DFT results

Crystal, Symmetry, experiment, Functional, Calculated Eg^dir [eV]
CuNbO3, C2/m, "CuNbO3 (Pc): band gap 1.57 eV (powder, diffuse reflectance)", PBE, 1.147